At the r2SCAN level, monoclinic Ni3S (No. 12) (under 15 GPa) shows a volume of 10.8 Å³/atom. According to PBEsol, cubic WCaF6 (No. 225) has a formation energy of -2.86 eV/atom. According to TASK, tetragonal MgAg2SiO4 (No. 82) (under 6 GPa) has an electron effective mass of 0.43 m_e. At the PBEsol level, In4SnC2Se (P-6m2) shows a volume of 18.7 Å³/atom. At the SCAN+rVV10 level, tetragonal Pt2HfY (No. 123) shows a volume of 19.2 Å³/atom. At the GW (G0W0@r²SCAN) level, monoclinic PbBeMgGeAs4 (No. 5) (constrained to the MgBeSnPbAs4 lattice) (remark: doubtful) shows a calculated smallest direct gap of 0.500 eV. According to mTASK, rhombohedral C5N4 (No. 161) (under biaxial strain of +3% in the (11-20) plane) has a calculated band gap of 7.48 eV. According to MACE-MPA-0 (machine-learned potential), orthorhombic AlPtRu (No. 63) has a shear modulus (Hill average) of 64.41 GPa, a Young's modulus (Hill average) of 176.4 GPa, a Poisson's ratio (Hill average) of 0.370, a longitudinal speed of sound in a polycrystal of 5.000 km/s, a transverse speed of sound in a polycrystal of 2.273 km/s and an elastic Debye temperature of 313.9 K. According to WC, tetragonal MnIr (No. 123) (applied [110]–[001] shear of +3.6%) has a density of states within about 0.4 eV of the Fermi level of 0.977 states/eV per atom and a largest spin moment on one atom of 1.961 μB. According to sX-LDA, cubic Cs2SiF6 (cesium silicofluoride) (No. 225) (under biaxial strain of +1% in the (111) plane) has a calculated band gap of 9.25 eV. At the r2SCAN level, In4Al2NSb5 (Pm) shows a formation energy of -0.08 eV/atom. According to r²SCANh, monoclinic PdRb2SSe (No. 12) (50% unlike-species pairs, C2/m ordering) has a calculated band gap of 1.91 eV. According to r2SCAN, tetragonal AlPd3Mn2 (No. 99) (treated as non-magnetic) has a density of states within about 0.4 eV of the Fermi level of 1.329 states/eV per atom. At the PBEsol level, anti-CdCl2-type Cs2O (R-3m) (-1.5% biaxial strain in the (0001) plane) (remark: doubtful) shows a lattice constant c of 21.01 Å and a strain normal to the (0001) plane of 1.713 %. In experiments on unstrained Cs2O (R-3m), a = 4.256, c = 18.99 Å (X-ray powder diffraction). At the SevenNet-l3i5 (machine-learned potential) level, Nb4V2Mo3 (P-3m1) (-2% biaxial strain in the (0001) plane) shows an energy relative to the unstrained cell of 6.544 meV/atom and a mean in-plane stress, positive in tension of -3.303 GPa. According to r2SCAN, CrNi2 (Pnma) has a calculated band gap of 0.00 eV.